DFT results

Within PBEsol, Cr2NiAu3Pd2 (Fmmm, no. 69) is found to have a density of 13.59 g/cm³, a mean distance to the nearest neighbour of 2.735 Å, a lattice constant a of 7.736 Å, a lattice constant b of 7.738 Å, a lattice constant c of 7.892 Å and a mean distance from Au to its 12 nearest neighbours of 2.754 Å.
Within r2SCAN, BaHfN2 (I-42d) is found to have a density of 7.482 g/cm³, a mean distance to the nearest neighbour of 2.229 Å, a lattice constant a of 5.956 Å, a lattice constant c of 8.605 Å and a mean distance from the Hf site to its 4 nearest neighbours of 2.051 Å.
Within r2SCAN, SrB2Se4 (Cccm, no. 66) is found to have a density of 4.423 g/cm³, a mean distance to the nearest neighbour of 2.233 Å, a lattice constant a of 5.540 Å, a lattice constant b of 10.72 Å, a lattice constant c of 10.75 Å and a mean distance from the Se site to its 2 nearest neighbours of 2.075 Å.
Within PBEsol, SrPb3Ga4O10 (P1) is found to have a density of 7.860 g/cm³, a mean distance to the nearest neighbour of 2.030 Å, a lattice constant a of 5.616 Å, a lattice constant b of 5.773 Å, a lattice constant c of 8.488 Å and a mean distance from the Sr site to its 7 nearest neighbours of 2.556 Å.
Cs2MgZnSTe2 (Cm) was studied in r2SCAN, where its density equals 4.299 g/cm³, its mean distance to the nearest neighbour equals 2.769 Å, its lattice constant a equals 14.19 Å, its lattice constant b equals 4.528 Å, its lattice constant c equals 9.012 Å and its β of the conventional cell equals 121.0 °.
Within r2SCAN, SrLaNi2Sb2 (P-3m1, no. 164) is found to have a density of 6.606 g/cm³, a mean distance to the nearest neighbour of 2.787 Å, a lattice constant a of 4.359 Å, a lattice constant c of 8.976 Å and a mean distance from the Ni site to its 3 nearest neighbours of 2.522 Å.
Within r2SCAN, ordered BaHf0.75Zr0.25O3 (P4/mmm, no. 123) is found to have a density of 7.752 g/cm³, a mean distance to the nearest neighbour of 2.263 Å, a lattice constant a of 4.184 Å, a lattice constant c of 16.74 Å and a mean distance from the Zr site to its 6 nearest neighbours of 2.098 Å.
barium thiosilicate (P21/m, no. 11) was studied in HSE06, where its density equals 3.723 g/cm³, its mean distance to the nearest neighbour equals 2.412 Å, its lattice constant a equals 6.710 Å, its lattice constant b equals 6.763 Å, its lattice constant c equals 8.922 Å and its β of the conventional cell equals 108.3 °. Experimentally, Ba2SiS4 (orthorhombic, Pnma) has a density of 3.936 g/cm³ (single crystal, X-ray density).
Within PBEsol, RbVF6 (R-3m, no. 166) is found to have a density of 3.263 g/cm³, a mean distance to the nearest neighbour of 1.932 Å, a lattice constant a of 7.650 Å, a lattice constant c of 7.544 Å and a mean distance from the F site to its first shell of neighbours of 1.783 Å.
NbRhAl2 (P4/mmm, no. 123) was studied in r2SCAN, where its density equals 6.962 g/cm³, its mean distance to the nearest neighbour equals 2.631 Å, its lattice constant a equals 2.939 Å, its lattice constant c equals 6.895 Å and its mean distance from the Rh site to its 8 nearest neighbours equals 2.557 Å.
ordered Ga0.5Al0.5P0.25Sb0.25As0.5 (Fmm2, no. 42) was studied in r2SCAN, where its density equals 4.361 g/cm³, its mean distance to the nearest neighbour equals 2.433 Å, its lattice constant a equals 8.127 Å, its lattice constant b equals 8.129 Å, its lattice constant c equals 11.44 Å and its mean distance from As to its 4 nearest neighbours equals 2.474 Å.
Within r2SCAN, Mg3Hf5ZrIn3 (P-1) is found to have a density of 9.092 g/cm³, a lattice constant c of 7.616 Å, a mean distance from Zr to its 12 nearest neighbours of 3.118 Å and a mean distance from Hf to its 12 nearest neighbours of 3.112 Å.
TiNi2Si2 (I4/mmm, no. 139) was studied in r2SCAN, where its density equals 5.777 g/cm³, its mean distance to the nearest neighbour equals 2.347 Å, its lattice constant a equals 3.590 Å, its lattice constant c equals 9.879 Å and its mean distance from the Ti site to its 16 nearest neighbours equals 2.916 Å.
Within PBEsol, Ba2SrAg (P4mm, no. 99) is found to have a density of 4.579 g/cm³, a mean distance to the nearest neighbour of 3.543 Å, a lattice constant a of 4.027 Å, a lattice constant c of 10.51 Å and a mean distance from the Ag site to its 8 nearest neighbours of 3.401 Å.
Within r2SCAN, ordered Mg0.2Cd0.8S (I-4m2, no. 119) is found to have a density of 4.243 g/cm³, a mean distance to the nearest neighbour of 2.518 Å, a lattice constant a of 4.130 Å, a lattice constant c of 29.10 Å and a mean distance from the S site to its 4 nearest neighbours of 2.527 Å.
Within PBEsol, rubidium tetrachloropalladate (P4/mmm, no. 123) is found to have a density of 3.164 g/cm³, a mean distance to the nearest neighbour of 2.594 Å, a lattice constant a of 7.144 Å, a lattice constant c of 4.311 Å and a mean distance from the Rb site to its 8 nearest neighbours of 3.328 Å. In the lab, it shows a = 7.228, c = 4.34 Å (quoted from Marchée and van Rosmalen).
Within r2SCAN, Nowotny–Juza lithium zinc arsenide is found to have a density of 4.748 g/cm³, a mean distance to the nearest neighbour of 2.557 Å, a lattice constant a of 5.906 Å and a mean distance from the As site to its 8 nearest neighbours of 2.557 Å. As measured, it has a density of 4.58 g/cm³ (zincblende) and a = 5.939 Å (powder, X-ray diffraction).
Within r2SCAN, BeMgSn2As4 (I-42m, no. 121) is found to have a density of 4.787 g/cm³, a mean distance to the nearest neighbour of 2.403 Å, a lattice constant a of 5.895 Å, a lattice constant c of 11.39 Å and a mean distance from the Sn site to its 4 nearest neighbours of 2.631 Å.
CaCu4In (F-43m, no. 216) (-1.5% uniaxial strain along [001]) was studied in r2SCAN, where its density equals 7.357 g/cm³, its mean distance to the nearest neighbour equals 2.654 Å, its shortest distance from Cu to its first shell of neighbours equals 2.509 Å, its longest distance from Cu to its first shell of neighbours equals 2.558 Å and its mean transverse strain equals 0.519 %.
K2AuBi (Cmcm, no. 63) was studied in PBEsol, where its density equals 5.856 g/cm³, its mean distance to the nearest neighbour equals 3.127 Å, its lattice constant a equals 10.66 Å, its lattice constant b equals 7.860 Å, its lattice constant c equals 6.554 Å and its mean distance from the Bi site to its 2 nearest neighbours equals 2.735 Å. Measurements on K2AuBi (Cmcm) find a = 10.632 Å (single crystal, single-crystal X-ray diffraction, on the paper's own axes).
Al3CuNi2 (Imma, no. 74) was studied in PBEsol, where its density equals 5.169 g/cm³, its mean distance to the nearest neighbour equals 2.429 Å, its lattice constant a equals 8.060 Å, its lattice constant b equals 8.584 Å, its lattice constant c equals 4.864 Å and its mean distance from Cu to its 10 nearest neighbours equals 2.465 Å.
Sr2SeF2 (I4/mmm, no. 139) was studied in r2SCAN, where its density equals 4.694 g/cm³, its mean distance to the nearest neighbour equals 2.640 Å, its lattice constant a equals 3.990 Å, its lattice constant c equals 12.98 Å and its mean distance from the Sr site to its 4 nearest neighbours equals 2.463 Å.
Within r2SCAN, KHI2 (R-3m) is found to have a density of 2.651 g/cm³, a mean distance to the nearest neighbour of 2.321 Å, a lattice constant a of 5.457 Å, a lattice constant c of 21.41 Å and a mean distance from the I site to its first shell of neighbours of 1.907 Å.
Within HSE06, RbCuSe (P63/mmc, no. 194) is found to have a density of 4.758 g/cm³, a mean distance to the nearest neighbour of 2.808 Å, a lattice constant a of 4.223 Å, a lattice constant c of 10.30 Å and a mean distance from the Rb site to its 12 nearest neighbours of 3.547 Å.
Sn3Zn3Te5Se (Cm) was studied in r²SCAN+rVV10, where its density equals 5.564 g/cm³, its mean distance to the nearest neighbour equals 2.642 Å, its lattice constant a equals 7.250 Å, its lattice constant b equals 12.56 Å, its lattice constant c equals 8.663 Å and its β of the conventional cell equals 106.1 °.
Within PBEsol, RbSbF6 (R-3) is found to have a density of 2.811 g/cm³, a mean distance to the nearest neighbour of 2.018 Å, a lattice constant a of 6.332 Å, a lattice constant c of 16.40 Å and a mean distance from the Rb site to its 6 nearest neighbours of 2.801 Å.
Within r2SCAN, Sr5Ca3Ru2N8 (P1) is found to have a density of 4.772 g/cm³, a mean distance to the nearest neighbour of 2.181 Å, a lattice constant a of 6.212 Å, a lattice constant b of 6.259 Å, a lattice constant c of 8.844 Å and a mean distance from Ca to its 4 nearest neighbours of 2.456 Å.
Within r2SCAN, Rb2CaClI3 (Immm) is found to have a density of 3.388 g/cm³, a mean distance to the nearest neighbour of 3.136 Å, a lattice constant a of 5.323 Å, a lattice constant b of 6.087 Å, a lattice constant c of 18.97 Å and a mean distance from Rb to its 9 nearest neighbours of 3.958 Å.
Fr2AgAu5S4 (P-1, no. 2) was studied in PBEsol, where its density equals 7.795 g/cm³, its mean distance to the nearest neighbour equals 2.551 Å, its lattice constant a equals 6.039 Å, its lattice constant b equals 8.038 Å, its lattice constant c equals 8.294 Å and its mean distance from Ag to its 2 nearest neighbours equals 2.374 Å.
Within r2SCAN, LaHgBiO (P4/nmm, no. 129) is found to have a density of 9.674 g/cm³, a mean distance to the nearest neighbour of 2.729 Å, a lattice constant a of 4.396 Å, a lattice constant c of 10.03 Å and a mean distance from the Bi site to its 4 nearest neighbours of 3.008 Å.
NaBiSn2O6 (R3) was studied in HSE06, where its density equals 7.276 g/cm³, its mean distance to the nearest neighbour equals 2.104 Å, its lattice constant a equals 5.646 Å and its mean distance from the Sn site to its 6 nearest neighbours equals 2.067 Å.
Within r2SCAN, NbRuRhGa (F-43m, no. 216) is found to have a density of 10.31 g/cm³, a mean distance to the nearest neighbour of 2.676 Å, a lattice constant a of 6.180 Å and a mean distance from the Nb site to its 8 nearest neighbours of 2.676 Å.